DFT-HSE06 predicts that PbHg₂ZnTe₄ (space group P3m1, #156) has a calculated smallest direct gap of 0.769 eV and a hole mass (harmonic mean over directions) of 0.247 m_e.

r²SCAN-L predicts that Ga₄AlN₄As (space group I-4m2, #119) (under an applied pressure of 20 GPa) has a density of states within about 0.2 eV of the Fermi level of 0.066 states/eV per atom.

PET-OMat-S+D3(BJ) (machine-learned potential) predicts that In2Al3P4As (space group Imm2) has a bulk modulus of 75 GPa.

PET-OMat-S (machine-learned potential) gives LaAuGa₆ (space group P4/mmm, #123) (-2% (100) biaxial strain) a volume of 20 Å³ per atom.

Measurements on ZnS (4H, P63mc) at ambient pressure find a band gap of 3.85 eV. DFT-HSE06 predicts that 4H-ZnS (space group P63mc) (at 5 GPa) has a calculated band gap of 3.6 eV.

DFT-HSE06 gives Ta₃NbCo₄Si₄ (space group P-43m, #215) a density of 9.447 g/cm³, a mean distance to the nearest neighbour of 2.411 Å, a lattice constant a of 5.571 Å, a mean distance from Nb to its 4 nearest neighbours of 2.409 Å and a mean distance from Ta to its 4 nearest neighbours of 2.414 Å.

Experiment gives unstrained Si3N4 (Fd-3m) a band gap of 4.85 eV (powder, soft X-ray emission and absorption). sX-LDA gives gamma-Si3N4 (space group Fd-3m) (+2% biaxial strain in the (111) plane) a calculated smallest direct gap of 4.041 eV, an energy relative to the unstrained cell of 17.54 meV/atom and a mean in-plane stress, positive in tension of 17.51 GPa.

DFT-PBEsol predicts that Sc3CoPd2Ag3Zn3 (space group Imm2) has a volume of 16 Å³ per atom.

DFT-r2SCAN gives Ta2Ti2GeSi (space group P4mm) a density of states within about 0.2 eV of the Fermi level of 0.519 states/eV per atom.

In experiments on HgS (P3221), the band gap is 2.0 eV. DFT-HSE06 gives wurtzite mercury sulfide a calculated smallest direct gap of 0.524 eV.

SCAN predicts that Cu2HgSiSe4 (space group I-42m) (remark: doubtful: it includes the strain energy of another functional's geometry) has an energy of formation of -0.3 eV per atom.

HISS+SOC predicts that Cu3TaS2Te2 (space group Cmm2) (+3% uniaxial strain along [010], other dimensions held) has a calculated smallest direct gap of 2.763 eV.